DFT results

According to MACE-MPA-0 (machine-learned potential), ordered NbAs₀.₂₅P₀.₇₅ (Cm) ((001)-plane biaxial strain: +3%) has an energy relative to the unstrained cell of 26.69 meV/atom and a mean in-plane stress, positive in tension of 8.275 GPa.

At the PBE level, HfWO₄ (P2₁) (biaxially strained by +3% in the (001) plane, cell otherwise fixed) shows an energy relative to the unstrained cell of 28.55 meV/atom and a mean in-plane stress, positive in tension of 13.30 GPa.

At the PET-OMAD-S (machine-learned potential) level, TaMo₄CN₄ (P-6m2) shows a formation energy of -0.65 eV per atom.

At the GFN1-xTB (tight binding) level, ordered Sn₀.₅Ge₀.₅ (F-43m) shows a shear modulus (Hill average) of 22.60 GPa, a Young's modulus (Hill average) of 60.76 GPa, an elastic constant C11 of 86.24 GPa, an elastic constant C12 of 54.31 GPa and an elastic constant C44 of 28.53 GPa.

At the SevenNet-l3i5 (machine-learned potential) level, PdFe2 (P63/mmc) shows a lowest optical phonon at the zone centre (negative if imaginary) of -109.6 cm⁻¹.

According to PBEsol, InScNAs (P3m1) (same cell size and shape as InGaNAs) has a computed band gap of 0.00 eV.

According to GLLB-SC, Cs2HfF6 (P-3m1) has an electron effective mass of 1.20 electron masses.

Experimentally, MnS (Fm-3m) has a density of 4.0546 g/cm³ (rock salt, 298 K, X-ray density) and a = 5.224 Å (face-centred cubic). At the PBE level, alpha-manganese sulfide (remark: not the ground state) shows a density of 4.390 g/cm³, a mean distance to the nearest neighbour of 2.543 Å, a lattice constant a of 5.087 Å and a mean distance from the Mn site to its 6 nearest neighbours of 2.543 Å.

At the HSE06 level, zirconium silicon telluride (P4/nmm) (-1% uniaxial strain parallel to [110]) shows a computed band gap of 0.00 eV.

Experiment gives CdS (P63mc) a band gap of 2.42 eV. According to HSE06@PBE, hexagonal cadmium sulfide has a computed band gap of 2.13 eV.

At the rev-vdW-DF2 level, ordered W₀.₂₅Mo₀.₇₅S₂ (Pmm2) shows a computed band gap of 0.77 eV.

According to PBEsol, ordered Sn₀.₆₂₅Ge₀.₃₇₅ (P-43m) ((001)-plane biaxial strain: +2.4%) has a computed band gap of 0.00 eV.

Experiment gives unstrained BiTe (P-3m1) a = 6.47 Å (298 K). Experiment gives unstrained BiTe (tsumoite, P-3m1) a density of 8.16 g/cm³ (natural mineral, directly measured). According to PBE+D3(BJ), tsumoite (bismuth monotelluride) ((0001)-plane biaxial strain: +1.2%) has a lattice constant a of 4.478 Å, a lattice constant c of 23.52 Å, a density of 8.210 g/cm³, a mean distance to the nearest neighbour of 3.113 Å, a shortest distance from Te to its first shell of neighbours of 3.084 Å and a longest distance from Te to its first shell of neighbours of 3.261 Å.

At the PBEsol level, Ta2Nb2WC5 (R-3m) (-2% biaxial strain in the (0001) plane) shows an energy relative to the unstrained cell of 17.27 meV/atom and a mean in-plane stress, positive in tension of -12.86 GPa.

According to PBE, NbWGeSi₃ (Amm2) ((100)-plane biaxial strain: +2.4%) has a volume of 15.3 Å³ per atom.

According to LDA, NbMo₅ (Cmmm) ((001)-plane biaxial strain: +1%) has a density of states within about 0.2 eV of the Fermi level of 0.546 states/eV per atom.